- GaPO$_{2}$S$_{2}$ (P1), $\mathrm{Sb_{P}}$ defect, 1 out of 6: HISS computed width of the largest electronic gap close to E$_{F}$ 4.029 eV, computed ε(lowest unoccupied) − ε(highest occupied) 4.029 eV
- Bi$_{2}$Sb$_{4}$SeTe$_{8}$ (P3m1): HSE06+D3(BJ) computed width of the largest electronic gap close to E$_{F}$ 0.469 eV, computed ε(lowest unoccupied) − ε(highest occupied) 0.469 eV
- chalcopyrite MgSiAs$_{2}$ (I$\bar{4}$2d): vdW-DF3-opt1 computed width of the largest electronic gap close to E$_{F}$ 1.188 eV, computed ε(lowest unoccupied) − ε(highest occupied) 1.188 eV [measured: band gap = 1.83 eV]
- GaS (R$\bar{3}$m): r2SCAN+D3(BJ) computed width of the largest electronic gap close to E$_{F}$ 1.988 eV, computed ε(lowest unoccupied) − ε(highest occupied) 1.988 eV [measured: GaS (3-layer polytype, R-3m): band gap = 2.55 eV (film, room-temperature photoluminescence)]
- Ag$_{2}$CdSnTe$_{4}$ (I$\bar{4}$2m): HISS computed width of the largest electronic gap close to E$_{F}$ 0.940 eV, computed ε(lowest unoccupied) − ε(highest occupied) 0.940 eV
- chalcopyrite MgSiP$_{2}$ (I$\bar{4}$2d): hybrid DFT (HSE06) computed width of the largest electronic gap close to E$_{F}$ 2.022 eV, computed ε(lowest unoccupied) − ε(highest occupied) 2.022 eV [measured: band gap = 2.03 eV (chalcopyrite)]
- Ag$_{2}$Al$_{2}$S$_{3}$Se (C2), $\mathrm{Na_{Ag}}$ defect, 1 out of 8: B3PW91 computed width of the largest electronic gap close to E$_{F}$ 3.325 eV, computed ε(lowest unoccupied) − ε(highest occupied) 3.325 eV
- Ga$_{3}$Al$_{4}$BN$_{8}$ (Cm), $\mathrm{B_{i}}^{×}$ defect, 48-atom supercell: hybrid DFT (HSE06) computed width of the largest electronic gap close to E$_{F}$ 1.620 eV, computed ε(lowest unoccupied) − ε(highest occupied) 1.433 eV, net spin magnetic moment per cell 1 μB, maximum spin magnetic moment on a single atom 0.195 μB
- Ba$_{3}$Sb$_{2}$O (Pbam): DFT (LDA) computed width of the largest electronic gap close to E$_{F}$ 0.311 eV, computed ε(lowest unoccupied) − ε(highest occupied) 0.311 eV
- Pb$_{4}$SSe$_{2}$Te (R3m): optB86b-vdW computed width of the largest electronic gap close to E$_{F}$ 0.489 eV, computed ε(lowest unoccupied) − ε(highest occupied) 0.489 eV
- Fe2TiO5 (C2/c): hybrid DFT (HSE06) computed width of the largest electronic gap close to E$_{F}$ 3.447 eV, computed ε(lowest unoccupied) − ε(highest occupied) 3.447 eV, maximum spin magnetic moment on a single atom 4.026 μB [measured: Fe2TiO5 (pseudobrookite, Cmcm): band gap = 2.3 eV]
- Hf$_{3}$TiS$_{4}$Se$_{4}$, $\mathrm{Cl_{S}}$ defect (site 4 of 4) in a sheet, 1 out of 12: r2SCAN+rVV10 (remark: doubtful) computed width of the largest electronic gap close to E$_{F}$ 0.579 eV
- ScGaAlN$_{3}$ (P6$_{3}$mc), $\mathrm{C_{N}}$ defect (next to 3 Al and 1 Sc), 1 out of 18: hybrid DFT (HSE06) (remark: doubtful) computed width of the largest electronic gap close to E$_{F}$ 2.062 eV
- NaNiSO$_{4}$F (C2/c): HSEsol (remark: not the ground state) computed width of the largest electronic gap close to E$_{F}$ 5.206 eV, computed ε(lowest unoccupied) − ε(highest occupied) 5.206 eV, maximum spin magnetic moment on a single atom 1.771 μB
- orthorhombic Ba$_{2}$SiO$_{4}$, $\mathrm{Bi_{Si}}$ defect, 1 out of 4: r2SCAN-L computed width of the largest electronic gap close to E$_{F}$ 2.272 eV, computed ε(lowest unoccupied) − ε(highest occupied) 0.718 eV
- CdSn3Zn2O6 (Pm), S substituting for O (site 3 of 6), 1 in 12: RS-DDH computed width of the largest electronic gap close to E$_{F}$ 0.994 eV, computed ε(lowest unoccupied) − ε(highest occupied) 0.994 eV
- Cd$_{2}$Zn$_{2}$S$_{3}$Te (R3m), $\mathrm{Se_{Te}}$ defect, 1 out of 4: B3LYP computed width of the largest electronic gap close to E$_{F}$ 1.073 eV, computed ε(lowest unoccupied) − ε(highest occupied) 1.073 eV
- La$_{2}$Y$_{2}$Zr$_{3}$O$_{12}$ (R$\bar{3}$), $\mathrm{Lu_{La}}$ defect, 1 out of 4: HISS+SOC computed width of the largest electronic gap close to E$_{F}$ 6.530 eV, computed ε(lowest unoccupied) − ε(highest occupied) 6.530 eV
- BiBO$_{3}$ (P2$_{1}$/c): TASK computed width of the largest electronic gap close to E$_{F}$ 4.764 eV, computed ε(lowest unoccupied) − ε(highest occupied) 4.764 eV
- In$_{4}$AlP$_{2}$As$_{3}$ (P1), $\mathrm{P_{In}}^{×}$ defect (site 3 of 4), 30-atom supercell: HISS computed width of the largest electronic gap close to E$_{F}$ 0.698 eV, computed ε(lowest unoccupied) − ε(highest occupied) 0.698 eV
- Cd$_{2}$HgTe$_{3}$ (Cc): TM computed width of the largest electronic gap close to E$_{F}$ 0.415 eV, computed ε(lowest unoccupied) − ε(highest occupied) 0.415 eV
- B$_{5}$As$_{3}$Sb$_{2}$ (C2), $\mathrm{Se_{Sb}}$ defect, 1 out of 6: hybrid DFT (HSE06) computed width of the largest electronic gap close to E$_{F}$ 1.509 eV, computed ε(lowest unoccupied) − ε(highest occupied) 0.000 eV
- Chevrel-phase Mo$_{3}$Se$_{4}$, $\mathrm{C_{Se}}$ defect (3-fold site), 1 out of 16: hybrid DFT (HSE06) computed width of the largest electronic gap close to E$_{F}$ 1.015 eV, computed ε(lowest unoccupied) − ε(highest occupied) 0.219 eV [measured: undoped Mo3Se4 (Chevrel phase, R-3): band gap = 0 eV (a metal, no gap)]
- ZnCo2O4 (I41/amd), Ni substituting for Co, 1 in 8: hybrid DFT (HSE06) computed width of the largest electronic gap close to E$_{F}$ 1.287 eV, computed ε(lowest unoccupied) − ε(highest occupied) 1.287 eV, net spin magnetic moment per cell 1 μB, maximum spin magnetic moment on a single atom 0.886 μB [measured: ZnCo2O4 (Fd-3m): optical gap = 2.26 eV (film, optical transmission)]
- MgCd$_{4}$HgTe$_{6}$ (Cm), $\mathrm{P_{Te}}$ defect (site 1 of 6), 1 out of 18: hybrid DFT (HSE06) computed width of the largest electronic gap close to E$_{F}$ 1.364 eV, computed ε(lowest unoccupied) − ε(highest occupied) 0.000 eV
- In2CrMnO6 (P1): MGGAC computed width of the largest electronic gap close to E$_{F}$ 0.849 eV, computed ε(lowest unoccupied) − ε(highest occupied) 0.849 eV
- RbCaH$_{2}$F (P4/mmm): TM computed width of the largest electronic gap close to E$_{F}$ 3.155 eV, computed ε(lowest unoccupied) − ε(highest occupied) 3.155 eV
- ZnAg$_{11}$Nb$_{4}$S$_{16}$ (I$\bar{4}$2m): DFT-PBEsol computed width of the largest electronic gap close to E$_{F}$ 1.059 eV, computed ε(lowest unoccupied) − ε(highest occupied) 0.046 eV
- AsP$_{3}$, $\mathrm{Pb_{As}}$ defect in a sheet, 1 out of 12: DFT-PBEsol computed width of the largest electronic gap close to E$_{F}$ 0.815 eV, computed ε(lowest unoccupied) − ε(highest occupied) 0.000 eV
- InGa$_{3}$PAs$_{3}$ (P1), $\mathrm{Be_{Ga}}$ defect (next to 3 As and 1 P), 1 out of 12: r2SCAN+rVV10 computed width of the largest electronic gap close to E$_{F}$ 0.941 eV, computed ε(lowest unoccupied) − ε(highest occupied) 0.000 eV
- RbSb (P2$_{1}$/c), $\mathrm{S_{Sb}}$ defect (8-fold site), 1 out of 16: RS-DDH computed width of the largest electronic gap close to E$_{F}$ 0.968 eV, computed ε(lowest unoccupied) − ε(highest occupied) 0.968 eV, net spin magnetic moment per cell 1 μB, maximum spin magnetic moment on a single atom 0.239 μB [measured: undoped RbSb (P212121): band gap = 0.88 eV]
- K$_{2}$AuSb (Cmcm), $\mathrm{K_{i}}^{×}$ defect, 32-atom supercell: hybrid DFT (HSE06) (remark: doubtful: the moment doesn't fit the electron count, so bands are partly filled on this k-mesh) computed width of the largest electronic gap close to E$_{F}$ 1.415 eV, computed ε(lowest unoccupied) − ε(highest occupied) 0.000 eV, net spin magnetic moment per cell 0.501 μB, maximum spin magnetic moment on a single atom 0.059 μB